Simulation summary

Ca6AgAuAl4 (space group I4/mmm) by r2SCAN meta-GGA (remark: without LO-TO splitting) → ω_max(Γ) 236 cm-1
AlNiH6 (space group R-3) by GGA-PBEsol (remark: without LO-TO splitting) → ω_max(Γ) 1882 cm-1
AlInCu2Te2Se2 (space group P1) by GGA-PBEsol (remark: without LO-TO splitting) → ω_max(Γ) 330 cm-1
TiCs2Se3 (space group Cmcm), biaxial ε_∥ = -1%, (010) plane by HSE06 hybrid DFT (remark: without LO-TO splitting) → ω_max(Γ) 359 cm-1
AgPdYMg (space group F-43m) by DFT-LDA (remark: without LO-TO splitting) → ω_max(Γ) 228 cm-1
WO2 (space group Fm-3m) by GGA-PBEsol (remark: without LO-TO splitting) → ω_max(Γ) 552 cm-1
Sc4AsSe3 (space group Cmmm) by r2SCAN meta-GGA (remark: without LO-TO splitting) → ω_max(Γ) 261 cm-1
V3WS6Te2 (space group P3m1) by rVV10 (remark: without LO-TO splitting) → ω_max(Γ) 385 cm-1
HfPt2Au (space group I4/mmm), +1% biaxial strain in the (001) plane, other dimensions held by PET-MAD-S 1.6 (machine-learned potential) (remark: without LO-TO splitting) → ω_max(Γ) 138 cm-1
Au4PtBa (space group Cmmm), at p = 1 GPa by SevenNet-0 (machine-learned potential) (remark: without LO-TO splitting) → ω_max(Γ) 140 cm-1
ilmenite-type SnZnO3 (space group R-3) by GGA-PBEsol (remark: without LO-TO splitting) → ω_max(Γ) 607 cm-1
Cr2Pt3 (space group I4/mmm) by r2SCAN meta-GGA (remark: doubtful: it relaxed to a cell whose proportions differ from the given one's by over 8%; without LO-TO splitting) → ω_max(Γ) 254 cm-1
Cu2NiPt (space group I4/mmm) by PET-OMat-S (machine-learned potential) (remark: without LO-TO splitting) → ω_max(Γ) 236 cm-1
beta-HgS, [001] axis strained uniaxially by -0.5% by GGA-PBEsol (remark: without LO-TO splitting) → ω_max(Γ) 177 cm-1 [observed: HgS (F-43m): highest zone-centre phonon 177 cm⁻¹ (film, optical spectra)]
VTaCB (space group P-6m2) by MACE-MPA-0 (machine-learned potential) (remark: without LO-TO splitting) → ω_max(Γ) 657 cm-1
Hg3ZnTe4 (space group R3m) by SevenNet-0 (machine-learned potential) (remark: without LO-TO splitting) → ω_max(Γ) 152 cm-1
Pb2MgI6 (space group C2/m), [010] axis strained uniaxially by +3% by HSE06+D3(BJ) (remark: without LO-TO splitting) → ω_max(Γ) 224 cm-1
Pt10RhIr (space group I4/mmm), biaxial ε_∥ = -1.5%, (001) plane by r2SCAN meta-GGA (remark: without LO-TO splitting) → ω_max(Γ) 208 cm-1
InTiHf (space group P4/nmm) by HISS (remark: without LO-TO splitting) → ω_max(Γ) 197 cm-1
In2Mg6Ba (space group P4/mmm) by HSE06 hybrid DFT (remark: without LO-TO splitting) → ω_max(Γ) 242 cm-1
In2C3N6 (space group C2/m) by GGA-PBEsol (remark: without LO-TO splitting) → ω_max(Γ) 2097 cm-1
epsilon-FeSi-type NiSi by r2SCAN meta-GGA (remark: without LO-TO splitting) → ω_max(Γ) 391 cm-1 [observed: NiSi (Pnma): highest zone-centre phonon 398 cm⁻¹ (film, Raman scattering at room temperature)]
ZnNiCaSi2 (space group I-4m2) by HSE06 hybrid DFT (remark: without LO-TO splitting) → ω_max(Γ) 414 cm-1
C2Cl4S2 (space group P21/c), at 3 GPa by HSE06+D3(BJ) (remark: without LO-TO splitting) → ω_max(Γ) 898 cm-1
IrYPO (space group P4/nmm) by SevenNet-l3i5 (machine-learned potential) (remark: without LO-TO splitting) → ω_max(Γ) 527 cm-1
FeRuBaSe6 (space group P312) by GGA-PBEsol (remark: without LO-TO splitting) → ω_max(Γ) 278 cm-1
NaCl-type MgSe, [001] axis strained uniaxially by +3.6% by DFT-LDA (remark: without LO-TO splitting) → ω_max(Γ) 213 cm-1
ZrSrSeO6 (space group P312) by MACE-MPA-0 (machine-learned potential) (remark: without LO-TO splitting) → ω_max(Γ) 632 cm-1
Mg3Ga2O6 (space group R3m) by r2SCAN meta-GGA (remark: without LO-TO splitting) → ω_max(Γ) 706 cm-1
monoclinic ScOF by r2SCAN meta-GGA (remark: without LO-TO splitting) → ω_max(Γ) 677 cm-1
Hg2Br3I (space group Cm), at p = 2 GPa by r2SCAN+D3(BJ) (remark: without LO-TO splitting) → ω_max(Γ) 222 cm-1
GaInB2As4 (space group Amm2), in the InGaB2P4 lattice by HSE06 hybrid DFT (remark: without LO-TO splitting) → ω_max(Γ) 687 cm-1